C2NbZr (R-3m, No. 166) was studied in PBEsol, where its phonon-limited resistivity along the most conductive direction at 300 K equals 16.91 micro-ohm cm, its ratio of the largest to the smallest principal resistivity equals 1.17, its phonon contribution to the electrical resistivity at 77 K (Ziman formula) equals 1.45 micro-ohm cm, its relative temperature coefficient of the electron-phonon resistivity, d(ln ρ)/dT, at 300 K equals 0.468 % per K, its electron momentum relaxation time at 300 K (Drude model) equals 8.5 fs and its ħω_p (PBEsol) equals 5.56 eV.
Within r2SCAN+U, CrGaO3 (R-3, No. 148) is found to have a formation energy per atom of -2.26 eV/atom.
Within Boltzmann equation in r2SCAN+U, CrO7P2 (P21, No. 4) is found to have a relative contribution of phonon coherences to the lattice thermal conductivity at 300 K (BTE, r2SCAN+U) of 8.34 % and a mean fractional phonon linewidth ⟨Γ/ω⟩ at T = 300 K from r²SCAN+U of 1.6 %.
Within r2SCAN+rVV10, As4HgSn2Zn (I-4, No. 82) is found to have a magnetic moment per atom of 0.00 μB per atom.
Within r2SCAN, CaMgO6Si2 diopside is found to have a magnetic moment per atom of 0.00 μB per atom.
The (010) surface of TaB (Cmcm) was studied in r2SCAN, where its vacuum work function equals 4.82 eV. Measurements on TaB (Cmcm) find a work function of 2.9 eV.
Ge2Pt(111) (Fm-3m, No. 225) was studied in r2SCAN, where its vacuum work function equals 4.41 eV.
Within r2SCAN+D4, Si2Te (Cmcm) is found to have a width of the energy window where the principal components of Re ε differ in sign of 0.12 eV, a C* (CIE L*C*h) of 4, a lightness L* of 64, a color coordinate a* of -1, a yellowness (b*) of -4 and a solar absorption efficiency of a flat surface of 69 %.
Within r2SCAN, N2S4 (P42nm, No. 102) is found to have a B_0 of 8 GPa.
Mo2O7Y2 pyrochlore was studied in r2SCAN, where its maximum local moment m_max equals 1.14 Bohr magnetons, its μ_0M_s equals 0.34 T, its absolute DOS spin polarization at E_F equals 100 % and its energy of the lowest non-ferromagnetic order relative to the ferromagnetic state equals 31 meV per magnetic atom.
calcite-type BInO3 (R-3c, No. 167) was studied in r2SCAN with the gap of HSE06, with independent particles, where its imaginary refractive index k of the film at 365 nm equals 0.00 and its thin-film refractive index (n) at λ = 365 nm equals 1.85.
Within r2SCAN, AsIn2Pd8 (P4/mmm, No. 123) is found to have a magnetic moment per atom of 0.00 μB per atom.
Within r2SCAN, hexagonal Mn3Sn (P63/mmc) is found to have a B_0 of 76 GPa. Experiment gives it a bulk modulus of 64.5 GPa (hexagonal kagome, antiferromagnetic, single crystal, 300 K, resonant ultrasound spectroscopy).
Nb2Te (C2/m, No. 12) was studied in r2SCAN, where its width of the energy window where the principal components of Re ε differ in sign equals 0.00 eV, its C* (CIE L*C*h) equals 2, its lightness L* equals 77.1, its color coordinate a* equals 0.00, its yellowness (b*) equals 2 and its smallest eigenvalue of the plasma frequency tensor equals 1.91 eV.
Cr5O14Sr5 (Cm, No. 8) was studied in r2SCAN+U, where its modulus of rigidity equals 69 GPa and its Young's modulus equals 174 GPa.
MgSnSb2 (I-42d) was studied in Meep, on r2SCAN+rVV10 with the gap of HSE06, where its extinction ratio of the wire-grid polariser at a wavelength of 193 nm equals 13.5 dB and its TM transmittance of the wire-grid polarizer at 193 nm equals 30 %.
Ge4SiTe6 (Cc) was studied in HSE06, where its computed band gap equals 1.01 eV.
Within r2SCAN+rVV10, AsTe5Zr4 (P3m1, No. 156) is found to have a D_calc of 6.56 g/cm3, an energy above the convex hull of competing phases of 45 meV/atom, a cohesive energy of the solid of 5.04 eV/atom and a density of states at the Fermi level of 0.40 per eV per atom.
BeGe2N4Zn (I-4, No. 82) was studied in r2SCAN, where its magnetic moment per atom equals 0.00 μB per atom.
MgO3Si (Pbcn, No. 60) was studied in r2SCAN with the gap of HSE06, with independent particles, where its imaginary refractive index k of the film at 193 nm equals 0.00 and its thin-film refractive index (n) at λ = 193 nm equals 1.76.
Ga2SnTe (I-42d) was studied in HSE06, where its computed min. direct gap equals 0.60 eV and its computed E_gap with SO coupling equals 0.40 eV.
Ge3NdRh(101) (I4mm, No. 107) was studied in r2SCAN, where its surface energy per unit area equals 1.14 J/m^2.
Within HSE06, Mg2TeSe (R3m) is found to have a formation energy per atom of -1.20 eV/atom.
BeCa2N2 (C2/m, No. 12) was studied in r2SCAN, where its magnetic moment per atom equals 0.00 μB per atom.